DFT results

Compound	Symmetry	System	Theory	Remark	Volume per atom [Å3/atom]	experimental value
CdI2-type HfSe2	-	-	rVV10	-	25.8	-
ZrTe2S6	C2/m	(001) biaxial strain, ε = -3%	rVV10	-	23.9	-
tetragonal ZrO2	-	(100) biaxial strain, ε = +1%	DFT (PBEsol)	-	11.2	unstrained ZrO2 (P42/nmc): volume = 11.16 Å³/atom (diffraction)
ordered Mg0.6Zn0.4	Immm	-	HSEsol	-	19.2	-
InZn2Sn	Fm-3m	-	hybrid DFT (HSE06)	-	21.8	-
In3GaAs3Sb	R3m	-	DFT (r2SCAN)	-	28.6	-
In4N2PAs	I-4	-	hybrid DFT (HSE06)	-	20.4	-
In2Ga2Al3As7	R3m	-	DFT (PBEsol)	-	24.3	-
PdCuNiSn2	P3m1	-	HISS	-	17.1	-
MoTiSiGe3	C2	(010) biaxial strain, ε = -2.25%	r²SCAN+SOC	-	14.7	-
MgMnPt2	Cmmm	-	DFT (r2SCAN)	-	15.3	-
AgCuGa2O4	P-6m2	-3.6% biaxial strain in the (0001) plane	PET-OMat-S (machine-learned potential)	-	11.3	-
Nb3Cu2	I4/mmm	-	SevenNet-0 (machine-learned potential)	doubtful: it relaxed to a cell whose proportions differ from the given one's by over 8%	16.0	-
LaSc2F3At6	Cm	-	PET-MAD-S 1.6+D3(BJ) (machine-learned potential)	-	28.2	-
NbSiC2	R3m	-	DFT (PBEsol)	-	12.1	-
Mg2Zn2SSe3	P3m1	uniaxial strain ∥ [11-20]: -1%	r²SCAN+D3(BJ)-ATM	-	23.3	-
WSi5C6	P3m1	-	MS-B86bl	-	10.9	-
Zr3Nb2TiN6	P3m1	-	DFT (PBEsol)	-	10.9	-
Sr2YFeO6	Fm-3m	-	DFT (PBEsol)	not the ground state	12.8	-
LaZrZnCd	I4/mmm	-	DFT (r2SCAN)	-	23.8	-
InAl4As4P	R3m	-	DFT (r2SCAN)	-	23.4	-
ordered InP0.2Sb0.8	I-4	-	hybrid DFT (HSE06)	-	32.9	-
PdAuSb2	P-3m1	-	vdW-DF2	-	25.7	-
Y2CuZnP2O2	P-4m2	-	DFT (r2SCAN)	-	15.9	-